First-principles data

Crystal; Space group; System; Functional; Remark; Result; lab value
2H-molybdenum ditelluride; P63/mmc; with +1% equibiaxial strain applied parallel to (0001); AM05; -; "theoretical widest gap near the Fermi level 0.623 eV; theoretical gap between filled and empty levels 0.623 eV"; unstrained MoTe2 (2H, P63/mmc): band gap = 0.88 eV (300 K, infrared measurement at ambient conditions)
tetragonal silver(II) oxide; -; neutral Ag monovacancy (2-fold site), Ag-rich limit, 32-atom supercell; DFT-PBEsol; -; defect formation energy 1.10 eV; -
W2S3Se; C2/m; substitutional Bi on the W site (next to 4 S and 2 Se), 1 out of 8; DFT-HSE06; -; "net spin moment of the cell 1 μB; largest spin moment on one atom 0.121 μB"; -
Mg2GeSiN4; Pc; substitutional S on the N site (site 1 of 4), 1 out of 16; DFT-PBE; doubtful: it includes the strain energy of another functional's geometry; substitution energy 2.87 eV; -
α-ThSi2-type lanthanum disilicide; -; substitutional Lu on the La site, 1 out of 10; DFT-PBE; -; density of states within about 0.4 eV of the Fermi level 0.498 states/eV per atom; -
L11 CoPt; -; -; DFT-PBEsol; -; "lattice constant a 2.668 Å; lattice constant c 12.71 Å"; -
2H-gallium phosphide; -; (10-10) facet, 13.3 Å thick layer; PW91; -; electron affinity 3.91 eV; GaP (zincblende, F-43m): electron affinity = 3.8 eV (298 K)
Cu2S3O12; R-3; substitutional Ni on the Cu site (site 2 of 2), 1 out of 4; DFT-PBE; -; "theoretical widest gap near the Fermi level 0.289 eV; theoretical gap between filled and empty levels 0.000 eV"; -
Ga2AlPAs2; P3m1; (11-20) surface, 7.9 Å film; PBEsol+D3; -; ionization potential 5.18 eV; -
Cu3Sn; P63/mmc; -; PBEsol+D3; doubtful: it includes the strain energy of another functional's geometry; energy of formation 0.00 eV per atom; Cu3Sn (phase not stated): formation enthalpy = -8 kcal/mol
lithium osmate; R-3c; (11-20) facet, 5.1 Å thick layer; DFT-PBEsol; -; surface energy 1.39 J/m²; -
molybdenum mononitride; P63/mmc; (10-10) facet, 7.4 Å thick layer; DFT-PBE; -; work function 4.45 eV; MoN (phase not stated): work function = 5.33 eV (capacitor top electrode material)
AgInTe2; R-3m; (11-20) surface, 6.3 Å film; optB88-vdW; -; work function 4.84 eV; -
ScCl3; -; sheet; r2SCAN+D3(BJ); -; electron affinity 4.23 eV; -
AlB2-type yttrium diboride; P6/mmm; substitutional N on the B site, -1% biaxial strain in the (0001) plane, 1/16 doping; TPSS; -; density of states within about 0.4 eV of the Fermi level 0.303 states/eV per atom; -
strontium titanate; P4mm; neutral Li at an interstitial site, 40-atom host supercell, chemical potentials taken from the elemental phases; PW91; doubtful: it includes the strain energy of another functional's geometry; defect formation energy 0.82 eV; -